trigonal PtAsF (space group P3m1, #156) by LDA => theoretical smallest direct gap 1.463 eV
SiGe (space group R-3m), (11-20) surface, 7.9 Å film, hydrogen-capped by PBEsol => theoretical smallest direct gap 1.043 eV
cubic K$_{2}$SiF$_{6}$, (110) facet, 11.4 Å film by PBEsol => theoretical smallest direct gap 6.968 eV; vs lab value: bulk K2SiF6 (Fm-3m): optical gap 9.6 eV (powder, 7.3 K, exciton peak in synchrotron VUV luminescence excitation spectrum)
InGaP2 (space group P3m1) by HSE06 => theoretical smallest direct gap 1.450 eV; vs lab value: Ga0.5In0.5P (alloy, F-43m): band gap 1.92 eV (298 K, totally disordered alloy, near 1:1 Ga:In)
θ-Al$_{2}$O$_{3}$ (space group C2/m, #12), (001) facet, 5.5 Å film by LDA => theoretical smallest direct gap 2.845 eV; vs lab value: bulk Al2O3 (α, R-3c): band gap 8.7 eV (single crystal)
rhombohedral BiSbSe$_{2}$Te (space group R$\bar{3}$m, #166), free-standing 2D crystal, 3 layers by PBE+D3(BJ) => theoretical smallest direct gap 0.440 eV; vs lab value: bulk BiSbSe2Te (tetradymite solid solution, R-3m): band gap 0.3 eV (77 K, scanning tunneling spectroscopy)
trigonal Al$_{4}$PAs$_{2}$Sb (space group P3m1, #156), (11$\bar{2}$0) facet, 6.1 Å film by PBE0@PBE => theoretical smallest direct gap 2.047 eV
3C-SiC, (110) facet, 12.3 Å film, hydrogen-capped by PBEsol => theoretical smallest direct gap 1.704 eV; vs lab value: bulk SiC (3C, F-43m): smallest direct gap 6.0 eV (298 K)
cubic NaSi$_{2}$ (space group P4$_{1}$32, #213), (001) facet, 6.4 Å film by HSE06 => theoretical smallest direct gap 0.597 eV
tetragonal LiOH (space group P4/nmm, #129), free-standing 2D crystal, 2 layers by HSE06+D4 => theoretical smallest direct gap 5.392 eV
2H-WSSe, free-standing 2D crystal, 3 layers by PBE => theoretical smallest direct gap 0.442 eV; vs lab value: WSSe (alloy, P63/mmc): optical gap 1.77 eV (1 layer, micro-photoluminescence peak)
orthorhombic Zn$_{3}$S$_{2}$Se (space group Imm2, #44), (100) facet, 7.7 Å film by PBE0@PBE => theoretical smallest direct gap 4.196 eV
GeSi3 (space group Pmma), (110) surface, 4.1 Å film, hydrogen-capped by SCAN => theoretical smallest direct gap 3.226 eV
orthorhombic MgCd$_{2}$Te$_{3}$ (space group Imm2, #44), (010) facet, 20.6 Å film by HSE06@PBE => theoretical smallest direct gap 2.237 eV
Ga3P2As (space group I-4m2) by PBEsol => theoretical smallest direct gap 1.275 eV
γ-GaSe, free-standing 2D crystal, 1 layer by PBEsol+D3(BJ) => theoretical smallest direct gap 2.094 eV; vs lab value: GaSe (R3m): band gap 3.5 eV (film, doped, 1 layer, 77 K, Scanning tunnelling spectroscopy)
cubic MgO (space group F$\bar{4}$3m, #216), (110) facet, 8.0 Å film by HSE06@PBE => theoretical smallest direct gap 4.720 eV; vs lab value: bulk MgO (Fm-3m): band gap 7.83 eV
SrO, slab model of the (001) surface, about 13 Å thick by HSE03 => theoretical smallest direct gap 3.268 eV
orthorhombic MgSn$_{2}$O$_{5}$ (space group Cmcm, #63), (001) facet, 15.3 Å film by HSE06@PBE => theoretical smallest direct gap 2.759 eV
wurtzite CdTe (space group P6$_{3}$mc, #186), (11$\bar{2}$0) facet, 6.9 Å film by PBEsol => theoretical smallest direct gap 1.850 eV; vs lab value: CdTe (P63mc): band gap 1.47 eV (film, UV-Vis absorption)
AlGaAs2 (space group Cm) by rSCAN => theoretical smallest direct gap 1.446 eV
orthorhombic YAl$_{2}$N$_{3}$ (space group Cmc2$_{1}$, #36), (110) facet, 15.0 Å film by PBEsol => theoretical smallest direct gap 2.169 eV
monoclinic Sr$_{2}$MgB$_{2}$S$_{6}$ (space group C2/m, #12), (100) facet, 4.8 Å film by PBE => theoretical smallest direct gap 2.029 eV
o-SiP, free-standing 2D crystal, 2 layers by HSE06 => theoretical smallest direct gap 2.293 eV; vs lab value: bulk SiP (Cmc21): band gap 1.71 eV